| Crystal | Symmetry | Case | Theory | Remark | Result | lab value |
|---|---|---|---|---|---|---|
| S8Sn3Zr | R-3m, No. 166 | uniaxially strained by +1.6% along [0001] | PET-OMat-S (machine-learned potential) | - | lowest zone-center optical phonon frequency (negative if imaginary) 29.56 cm-1 | - |
| ferruccite (NaBF4) | Cmcm | - | LDA | doubtful | hole effective mass (harmonic mean over directions) 4.929 m_e | - |
| La2O6SnSr | P21/c, No. 14 | - | HSE06@PBE | - | calculated minimum direct band gap 3.464 eV | - |
| In | Im-3m, No. 229 | - | BLYP | - | bulk elastic modulus 23 GPa | In (fct, I4/mmm): bulk modulus = 41.1 GPa |
| GeSi | P63/mmc, No. 194 | - | GFN1-xTB (tight binding) | - | density of states N(E) averaged over approximately EF ± 0.2 eV 0.496 states/eV per atom; Fermi velocity averaged over the Fermi surface 6.301 10⁵ m/s; relative energy E_rel (reference: I-4m2 structure) 377.6 meV per atom | - |
| MoSi8W3 | P2/m, No. 10 | - | PET-OMat-S (machine-learned potential) | - | bulk elastic modulus 211 GPa | - |
| CHfNTi | P4/mmm, No. 123 | -1.6% (100) biaxial strain | PBEsol | - | mean atomic volume 10.6 A^3/atom | - |
| Al2Ge2O5 | P-3m1, No. 164 | - | r2SCAN | doubtful: it includes the strain energy of another functional's geometry | heat of formation -1.87 eV atom⁻¹ | - |
| Cl2V | C2/m, No. 12 | +2.25% (001) biaxial strain | optB88-vdW | - | highest spin magnetic moment among all atomic sites 2.561 Bohr magnetons | - |
| Mg5S4Te | R3m, No. 160 | - | PBE+D3(BJ) | - | effective mass of electrons 0.25 m_e | - |
| NiClI | - | sheet, +0.5% biaxial strain in its plane | HSE03 | doubtful | ionization potential (IP) 6.52 eV | - |
| Hf2O6PbSn | Amm2, No. 38 | - | RPBE | - | calculated energy gap 2.43 eV | - |
| Br3CuPRb4 | P-6m2, No. 187 | P = 1 GPa | PBE | - | net spin moment 0.01 μB per atom | - |
| GaSbSeTe2 | Imm2, No. 44 | - | PET-MAD-S 1.6 (machine-learned potential) | - | mean atomic volume 27.2 A^3/atom | - |
| F3LiNa2 | P-3m1, No. 164 | -1% (0001) biaxial strain | PBE | without LO-TO splitting | maximum zone-center phonon frequency (no LO-TO splitting) 483 cm-1 | - |
| N3Sc2Y | P-3m1, No. 164 | - | LDA | - | density of states N(E) averaged over approximately EF ± 0.2 eV 0.031 states/eV per atom | - |
| TiNbO4 | Cmmm | +2% biaxial strain in the (001) plane | PBEsol | - | lattice parameter a 6.753 Å; lattice parameter b 6.894 Å; lattice constant c 2.904 Å; crystal density 5.030 g cm⁻³; average distance from each atom to its closest neighbor 1.998 Å; shortest Nb–neighbor distance in the first coordination shell 2.037 Å | - |
| delta2-MoN | - | - | LDA | - | density of states N(E) averaged over approximately EF ± 0.2 eV 0.465 states/eV per atom; Fermi velocity averaged over the Fermi surface 6.979 10⁵ m/s | - |
| InSbSe2Te | R3m, No. 160 | - | PET-OMAD-S+D3(BJ) (machine-learned potential) | - | elastic modulus C44 21.79 GPa; Poisson's ratio νH in the Hill approximation 0.323 | - |
| NbO6SnSr2 | P4/mmm, No. 123 | - | MACE-MPA-0 (machine-learned potential) | - | bulk elastic modulus 130 GPa | - |
| SnSi4C5 | P3m1 | +1.5% biaxial strain in the (11-20) plane | PBE | - | total energy per atom referenced to zero strain 7.451 meV per atom; average in-plane normal stress (+ tensile, − compressive) 6.728 GPa | - |
| MoO2Br2 | Cc | +1.5% shear strain between [001] and [010] | HSE06@PBE | - | calculated energy gap 2.31 eV | - |
| BaO6PbSnZr | P4mm, No. 99 | P = 5 GPa | r2SCAN | - | effective mass of electrons 0.46 m_e | - |
| CRuZr | P-62m, No. 189 | -1.2% (11-20) biaxial strain | PBE | - | relative change in the (11-20) interplanar spacing 1.035 % | - |
| Bi3GeSbSe7 | P3m1, No. 156 | - | r2SCAN+rVV10 | - | effective mass of electrons 0.15 m_e | - |
| InLi | R-3m, No. 166 | - | r2SCAN | - | crystal density 4.749 g cm⁻³; average distance from each atom to its closest neighbor 3.033 Å; lattice parameter a 3.195 Å; lattice constant c 14.45 Å; minimum In–neighbor distance d_min 3.033 Å | InLi (Fd-3m): density = 5.158 g/cm³ (single crystal, 293 K) |
| C8Si5Zr3 | P3m1, No. 156 | uniaxially strained by +1% along [0001] | LDA | - | hole effective mass (harmonic mean over directions) 0.341 m_e | - |
| CMo4N5Ta2 | P3m1, No. 156 | -2% (0001) biaxial strain | MACE-MPA-0 (machine-learned potential) | - | total energy per atom referenced to zero strain 17.98 meV per atom; average in-plane normal stress (+ tensile, − compressive) -14.56 GPa | - |
| AlC3SiZr5 | R3m, No. 160 | - | SevenNet-l3i5 (machine-learned potential) | - | lowest zone-center optical phonon frequency (negative if imaginary) 63.34 cm-1 | - |
| α-Si3N4 | P31c | -2% biaxial strain in the (0001) plane | PBE+D3 | - | calculated energy gap 4.94 eV | unstrained Si3N4 (P31c): optical gap = 5.6 eV (powder, diffuse reflectance edge) |
| O2SnZn | R3m, No. 160 | - | MACE-MPA-0 (machine-learned potential) | without LO-TO splitting | maximum zone-center phonon frequency (no LO-TO splitting) 451 cm-1 | - |
| HfSSe3V | P3m1, No. 156 | uniaxially strained by +2% along [11-20] | PBE+D3(BJ) | - | lattice parameter a 3.529 Å; lattice constant c 11.66 Å; crystal density 6.501 g cm⁻³; average distance from each atom to its closest neighbor 2.530 Å; shortest Hf–neighbor distance in the first coordination shell 2.509 Å; d_max from Hf to its first coordination shell 2.654 Å | - |